[DFT-PBEsol] lutetium indium selenide LuInSe₂ [Cm] (remark: doubtful: it relaxed to a cell whose proportions differ from the given one's by over 8%): volume = 26.3 Å³/atom
[DFT (r2SCAN)] titanium arsenide Ti₂As [P-62m]: volume = 16.0 Å³/atom
[EAM (force field)] Co2FeAl [Fm-3m], -1.2% uniaxial strain along [001]: lowest optical phonon at the zone centre (negative if imaginary) = 194.9 cm⁻¹
[DFT-PBEsol] Sc₄CS₃ [I4/mmm]: elastic constant C33 = 238.2 GPa, elastic constant C44 = 61.79 GPa, Poisson's ratio (Hill average) = 0.217, longitudinal speed of sound in a polycrystal = 7.724 km/s, transverse speed of sound in a polycrystal = 4.645 km/s, elastic Debye temperature = 606.6 K
[SCAN] L10 FePt [P4/mmm], at 6 GPa: density of states within about 0.2 eV of the Fermi level = 0.564 states/eV per atom, mean Fermi velocity = 5.825 10⁵ m/s, spin polarisation near the Fermi level = -50.57 %, largest spin moment on one atom = 3.206 μB [measured: FePt (P4/mmm): ordered moment = 2.8 μB (for Fe, by neutron diffraction, on a bulk sample)]
[DFT-PBEsol] LiNbO3-type lithium metatantalate, -3% uniaxial strain along [0001] (remark: without LO-TO splitting): highest zone-center phonon = 915 cm-1
[HISS] intermetallic YZrCu₂ [Fm-3m] (remark: doubtful): bulk modulus = 86 GPa
[DFT-PBEsol] intermetallic Zr₃Mg [Pmmm]: lowest optical phonon at the zone centre (negative if imaginary) = 104.3 cm⁻¹
[DFT-PBEsol] intermetallic RhCuAl₂ [P6₃mc]: resistivity at 300 K = 11.5 μΩ cm
[PET-OMat-S (machine-learned potential)] Mn4Al3GaGe4 [I4mm] (remark: without LO-TO splitting): highest zone-center phonon = 329 cm-1
[DFT (r2SCAN)] In2P2S2Te5Se [P1]: calculated band gap = 0.97 eV
[DFT (r2SCAN)] strontium palladium oxide Sr₂PdO₄ [Cmmm]: formation energy = -1.98 eV/atom
[DFT (r2SCAN)] AlB2-type NbB2 [P6/mmm], +1.6% biaxial strain in the (10-10) plane, other dimensions held: mean distance to the nearest neighbour = 2.014 Å, shortest distance from Nb to its first shell of neighbours = 2.461 Å, longest distance from Nb to its first shell of neighbours = 2.477 Å
[DFT-PBEsol] SrPbHgO₂ICl [Cm] (remark: without LO-TO splitting): highest zone-center phonon = 566 cm-1
[DFT (r2SCAN)] Ca2Pt5AuAl4 [Cmmm], +0.75% uniaxial strain along [001] (remark: doubtful): density of states within about 0.4 eV of the Fermi level = 0.289 states/eV per atom
[PET-MAD-S 1.6 (machine-learned potential)] intermetallic Ta₃Pd₂ [I4/mmm] (remark: without LO-TO splitting): highest zone-center phonon = 177 cm-1